DFT results

SOGGA predicts that GaCuPdIr (F-43m) (+2% biaxial (001) strain at constant perpendicular cell length) has a theoretical bandgap of 0.00 eV.
DFT-HSE06 predicts that InCu2Ca2 (Immm) has a near-Fermi-level density of states (DOS, window half-width ≈ 0.2 eV) of 0.317 states/eV per atom.
DFT-r2SCAN predicts that CuAcTeO6 (P312) (+1.2% shear deformation between [11-20] and [0001]) has a net magnetization of 0.22 μ_B/atom.
DFT-PBEsol predicts that Sc2Cu3RhSi4 (C222) has a B_0 of 143 GPa.
MACE-MPA-0 (machine-learned potential) predicts that CoNiO2 (R-3m) (biaxially strained by +3.6% in the (0001) plane) has a ΔE vs. the undeformed cell of 13.59 meV/atom and a mean in-plane stress σ_∥ (positive = tensile) of 4.218 GPa.
DFT-r2SCAN predicts that ordered In0.2Ga0.8P0.8Sb0.2 (Cm) has a formation energy per atom of -0.40 eV atom⁻¹.
DFT-PBEsol gives AgBS2 (P2_1) a directionally averaged hole effective mass (harmonic mean) of 1.274 m_e, an arithmetic mean of the Voigt and Reuss shear moduli of 20.48 GPa, a Hill-averaged Young's modulus of 53.38 GPa, a Voigt-Reuss-Hill Poisson ratio ν_VRH of 0.303 and a polycrystalline P-wave velocity of 4.123 km s⁻¹.
DFT-r2SCAN gives Ti4WRu3 (P4/mmm) a calculated density of 9.527 g/cm3, an average nearest-neighbor distance of 2.667 angstrom, a lattice parameter along the a axis of 3.077 angstrom, a c of 12.49 angstrom and an avg. NN distance at the Ru site (14 neighbors) of 2.843 angstrom.
PET-OMAD-S (machine-learned potential) predicts that β-W-type InNb3 (biaxially strained by -0.5% in the (110) plane) has a ΔE vs. the undeformed cell of 0.291 meV/atom and a mean in-plane stress σ_∥ (positive = tensile) of -0.551 GPa.
PBEsol+D3(BJ) gives rutile germania (ε_[001] = -0.8%, uniaxial) a ΔE vs. the undeformed cell of 0.850 meV/atom and a uniaxial normal stress (compression negative) of -3.616 GPa.
rSCAN predicts that B2NP (Pmc2_1) (biaxially strained by +2.4% in the (001) plane) has a mean atomic volume of 9.0 Å3/atom.
DFT-PBEsol predicts that MgZnTe2 (P-4m2) (-1.5% biaxial strain in the (001) plane) has a mean atomic volume of 30.1 Å3/atom.
DFT (LDA) predicts that YBaF5 (P4/mmm) (biaxially strained by -2.25% in the (001) plane) has a mean clamped-ion dielectric constant of 2.728, a zero-frequency electronic refractive index (directional average) of 1.652 and a birefringence n_∥ − n_⊥ relative to the optic axis of -0.021.
DFT (LDA) gives RuLaK2O6 (Fm-3m) a near-Fermi-level density of states (DOS, window half-width ≈ 0.2 eV) of 0.420 states/eV per atom.
DFT-PBEsol gives Ag2CuCoSr4N2 (I4/mmm) a lowest Γ-point phonon frequency excluding acoustic modes (imaginary reported as negative) of 15.26 cm^-1.
WC predicts that Ga4CdP4Se (R3m) (remark: doubtful: it includes the strain energy of another functional's geometry) has a formation energy per atom of -0.40 eV atom⁻¹.
DFT-PBEsol gives hafnium monosulfide (P6_3/mmc) (lattice fixed to that of TiS) a ρ(300 K) of 19.3 uOhm cm.
DFT (LDA) predicts that In2YCsBr6 (R3) (remark: doubtful: it relaxed to a cell whose proportions differ from the given one's by over 8%) has a mean atomic volume of 36.0 Å3/atom.
GFN1-xTB (tight binding) predicts that TiMoS4 (R3m) (-0.8% uniaxial strain along [1-100]) (remark: doubtful: it relaxed to a cell whose proportions differ from the given one's by over 8%) has a theoretical minimum vertical band gap of 0.394 eV.
SCAN+rVV10 predicts that moganite (silicon dioxide) (C2/c) (biaxially strained by +1% in the (010) plane) has a mean atomic volume of 12.4 Å3/atom. In the lab, unstrained SiO2 (C2/c) shows a volume of 12.67 Å³/atom (298 K, diffraction).
vdW-DF3-opt1 gives SnZr4PN2 (P-6m2) a formation energy per atom of -1.49 eV atom⁻¹.
DD-PBE0 gives ordered Zr0.5Ti0.5O2 (C2) (+3% biaxial (001) strain at constant perpendicular cell length) a theoretical minimum vertical band gap of 5.330 eV. Experiment gives unstrained Zr0.5Ti0.5O2 (alloy, Pbcn) a band gap of 3.65 eV (diffuse reflectance at room temperature).
DFT-r2SCAN predicts that strontia (P6_3/mmc) (lattice fixed to that of BaO) has an average nearest-neighbor distance of 2.742 angstrom and an avg. NN distance at the Sr site (6 neighbors) of 2.742 angstrom.
DFT-PBEsol predicts that TiTa2N (P4/nmm) (on the lattice of TiV2N) has a near-Fermi-level density of states (DOS, window half-width ≈ 0.2 eV) of 0.508 states/eV per atom.
r2SCAN+D3(BJ) gives rhombohedral tungsten disulphide (remark: doubtful: two programs disagree under rev-vdW-DF2) a c-axis phonon thermal conductivity κ_ph at room temperature of 3.574 W/mK. When WS2 (P63/mmc) is measured, the thermal conductivity is 2.9 W/(m K) (along c, 295 K, frequency-domain thermoreflectance).
evGW0@PBEsol gives Cs2KZrOCl5 (I4mm) a theoretical bandgap of 7.00 eV.
optB86b-vdW predicts that 1T-manganese diselenide (biaxially strained by +2.25% in the (0001) plane) has a mean atomic volume of 20.2 Å3/atom. In experiments on unstrained MnSe2 (Pa-3), the volume is 22.02 Å³/atom (diffraction).
PET-OMAD-S (machine-learned potential) predicts that InSc2Y3N6 (Cmmm) has a lowest Γ-point phonon frequency excluding acoustic modes (imaginary reported as negative) of -43.63 cm^-1.
DFT (LDA) gives tellurium disulfide (R-3m) (ε_[11-20] = +3.6%, uniaxial) a ΔE vs. the undeformed cell of 7.280 meV/atom and a uniaxial normal stress (compression negative) of 2.592 GPa.
DFT-r2SCAN gives Cs2Sr2PBi (P4mm) (remark: without LO-TO splitting) a highest-frequency Γ mode without LO–TO splitting of 177 cm^-1.
MACE-MPA-0 (machine-learned potential) gives tetragonal tungsten(VI) oxide (P4/ncc) (biaxially strained by -2% in the (001) plane) a mean atomic volume of 13.9 Å3/atom. As measured, unstrained WO3 (P4/ncc) has a volume of 13.74 Å³/atom (diffraction).
r2SCAN+D3(BJ) predicts that TaWS2Se2 (P3m1) has a mean atomic volume of 20.0 Å3/atom.